Simulation summary

Compound	Space group	System	observed	Functional	Result
Sb2TeSe2	R3m	-	-	HSE06+D3	heat of formation -0.23 eV atom⁻¹
cubic antiperovskite Mg$_{3}$AsN	-	-	-	hybrid DFT (HSE06)	heat of formation -0.81 eV atom⁻¹
TiNi$_{4}$GeO$_{8}$	Immm, orthorhombic	-	-	r2SCAN+U	theoretical direct band gap 3.10 eV
calcium oxide (CaO)	P6$_{3}$/mmc, hexagonal	-	CaO (rocksalt, Fm-3m): bulk modulus = 105.9 GPa	r2SCAN+rVV10	bulk modulus K 96 GPa
CdCu$_{2}$SiTe$_{3}$S	Cm, monoclinic	temperature: 300, mass of: Te, mass: 79.0	-	Boltzmann equation in r2SCAN, with Te's mass set to 79	r2SCAN Boltzmann-transport lattice thermal conductivity κ$_{lat}$ at 300 K, averaged over x, y and z, with the mass of one element artificially changed 3.59 W/(m·K); r2SCAN Boltzmann-transport lattice thermal conductivity κ$_{l}$ along the best-conducting direction at 300 K after mass substitution on one element 4.01 W/(m·K); r2SCAN BTE phonon thermal conductivity κ$_{ph}$ in the direction of poorest heat conduction at 300 K, with one element assigned a different mass 3.14 W/(m·K); ratio of maximum to minimum directional lattice thermal conductivity at 300 K from the Boltzmann transport equation with r2SCAN and an altered atomic mass for one element 1.28; κ$_{lat}$ (avg., isotopically pure, 300 K, r2SCAN-BTE, mass of one element modified) 3.62 W/(m·K); mean relative phonon linewidth at 300 K (BTE, r2SCAN, one element's mass changed) 2.75 %
gallium dibromide (GaBr$_{2}$)	Pnna, orthorhombic	-	GaBr2 (phase not stated): density = 3.471 g/cm³	hybrid DFT (HSE06)	theoretical direct band gap 4.37 eV; density 3.45 g/cm^3; E$_{hull}$ (compound itself excluded from the hull) 18 meV atom⁻¹
OsZr$_{6}$Sb$_{2}$	P$\bar{6}$2m, hexagonal	-	-	DFT (r2SCAN)	bulk modulus K 124 GPa
AgHg2InTe4	I-42m	temperature: 300	-	HSE06+D3	largest principal value of the lattice thermal conductivity tensor at 300 K (HSE06, phonon BTE) 1.00 W/(m·K); isotopically pure mean κ$_{L}$ at 300 K (HSE06, BTE) 0.94 W/(m·K); fraction of the scattering of heat-carrying phonons arising from four-phonon (4ph) processes in an HSE06 Boltzmann transport calculation at 300 K 41.8 %; HSE06 BTE mean free path Λ$_{50}$ at 50% thermal conductivity accumulation at 300 K 18.3 nm; HSE06 lattice thermal conductivity in the a direction at 300 K from the phonon BTE 1.00 W/(m·K); BTE-calculated LTC along the b axis at 300 K using HSE06 1.00 W/(m·K)
Ti$_{5}$ON$_{4}$	Immm, orthorhombic	-	-	r2SCAN+DMFT at 600 K with no U on the anions	∫σ$_{DMFT}$(ω)dω/∫σ$_{band}$(ω)dω for ħω below 0.5 eV 87 %; DMFT luminous transmittance of a 10 nm thick film 60.2 %; fraction of incident solar energy absorbed by the flat metal surface in DMFT 24 %; DMFT absorption coefficient at 633 nm 63.7 per μm; 633 nm optical reflectivity within DMFT 79 %; band gap in the paramagnetic state (DMFT optics) 0.0 eV
Cu$_{5}$LiI$_{6}$	P3m1, trigonal	-	-	r2SCAN+rVV10	density 5.59 g/cm^3; E$_{hull}$ (compound itself excluded from the hull) 33 meV atom⁻¹; crystal binding energy relative to isolated atoms 2.92 eV atom⁻¹
Sc4RhIn	F-43m	wavelength: 633, thickness: 10	-	PBEsol, from the optical spectrum	Drude plasma energy ħω_p 1.08 eV
CdRh$_{4}$Tm$_{3}$	R$\bar{3}$m, rhombohedral	-	-	DFT (r2SCAN)	density 11.86 g/cm^3; E$_{hull}$ (compound itself excluded from the hull) 3 meV atom⁻¹; DOS(E$_{F}$) 0.23 per eV per atom
Zn$_{5}$Te$_{4}$Se	Imm2, orthorhombic	-	-	hybrid DFT (HSE06)	theoretical direct band gap 2.10 eV; theoretical E$_{g}$^SOC 1.85 eV
In$_{2}$RbAs$_{2}$	C2/m, monoclinic	-	-	r2SCAN+rVV10	density 5.14 g/cm^3; E$_{hull}$ (compound itself excluded from the hull) 60 meV atom⁻¹; crystal binding energy relative to isolated atoms 2.87 eV atom⁻¹; DOS(E$_{F}$) 0.18 per eV per atom
FeCrTeO6	P42nm	-	-	r2SCAN+U	total magnetic moment per atom 0.22 μ_B/atom
alpha-tin monosulfide	Pnma, orthorhombic	-	volume = 24.31 Å³/atom (diffraction)	optB86b-vdW	V/N 24.4 Å³/atom
SnCa$_{3}$Te$_{4}$	R$\bar{3}$m, rhombohedral	temperature: 600, bands: hse06, carriers: holes, doping: 19	-	perturbation theory (r2SCAN)	optical dielectric constant (AMSET input) 8.1
Ag2InGaS4	I-42m	(001) surface	-	DFT (r2SCAN)	surface energy per unit area 0.37 J/m^2
AuPd$_{8}$Te$_{2}$	Pnma, orthorhombic	-	-	DFT (r2SCAN)	V/N 16.6 Å³/atom
PbMgAc	I4/mmm, tetragonal	-	-	DFT (r2SCAN)	density 7.88 g/cm^3; E$_{hull}$ (compound itself excluded from the hull) -4 meV atom⁻¹; crystal binding energy relative to isolated atoms 3.25 eV atom⁻¹; DOS(E$_{F}$) 0.36 per eV per atom
ScZrAs2	I41/amd	-	-	DFT (r2SCAN)	V/N 20.3 Å³/atom
TeSeCl	C2/m, monoclinic	-	-	hybrid DFT (HSE06)	theoretical bandgap energy 0.00 eV
UHf4N5	R-3m	-	-	DFT (r2SCAN)	density 13.94 g/cm^3; E$_{hull}$ (compound itself excluded from the hull) 14 meV atom⁻¹; crystal binding energy relative to isolated atoms 7.34 eV atom⁻¹; DOS(E$_{F}$) 0.35 per eV per atom
AcPd2Si2	C2/c	-	-	isotropic Eliashberg theory in PBEsol	superconducting critical temperature T$_{c}$ from the isotropic Eliashberg equations 0.8 K
V$_{4}$SnO$_{12}$	C2/c, monoclinic	-	-	at 0 K, the Pockels tensor	largest component of the clamped Pockels tensor 0.00 pm/V; clamped (n³r)_max 0.0 pm/V; max. n³r^S/ε (ε parallel to the field) 0.00 pm/V
Zn$_{2}$SrO$_{3}$	Immm, orthorhombic	-	-	r2SCANh	theoretical direct band gap 3.44 eV; density 6.03 g/cm^3; E$_{hull}$ (compound itself excluded from the hull) 32 meV atom⁻¹
WSn$_{3}$O$_{6}$	P1, triclinic	-	-	DFT (r2SCAN)	theoretical direct band gap 2.56 eV
HgCu$_{2}$SiS$_{4}$	Pmn2$_{1}$, orthorhombic	-	-	Boltzmann equation in r2SCAN	relative coherence contribution to the lattice thermal conductivity at 300 K (BTE, r2SCAN) 9.92 %; lattice thermal conductivity anisotropy ratio κ$_{max}$/κ$_{min}$ at 300 K (BTE, r2SCAN) 1.46; lowest directional κ$_{L}$ at 300 K (r2SCAN, phonon BTE) 1.18 W/(m·K); mean relative spectral width of the phonon modes at 300 K from Boltzmann transport theory at the r²SCAN level 4.07 %; average lattice thermal conductivity at 300 K from the Boltzmann transport equation with r2SCAN 1.47 W/(m·K)
Zn$_{5}$OSe$_{4}$	I$\bar{4}$m2, tetragonal	-	-	DFT (r2SCAN)	V/N 20.0 Å³/atom
potassium metaarsenate (KAsO$_{3}$)	P$\bar{1}$, triclinic	-	-	an optimally tuned hybrid (PBE-based, with a spin-orbit correction)	theoretical energy difference ΔE$_{g}$ between the smallest direct and fundamental band gaps using the optimally tuned (OT) hybrid 0.00 eV
SrOsO3	Pnma	-	-	Meep, on r2SCAN	wire grid polarizer contrast ratio at 365 nm 5.5 dB; wire-grid transmission for the passed polarisation at 365 nm 82 %
Mg6Ge2Si	Immm	-	-	DFT (r2SCAN)	lattice contribution to the thermal conductivity at 300 K, maximized over direction (Boltzmann equation, r2SCAN functional) 7.11 W/(m·K)